Calculated properties

DFT (r2SCAN) run on ZrPdGe in Pnma, no. 62, cell setting with b < a < c finished: cell parameter a = 6.707 Å, lattice parameter b = 3.963 Å, lattice parameter c = 7.735 Å; vs measured: a = 6.677, b = 3.954, c = 7.702 Å (quoted from experiment, on the paper's own axes)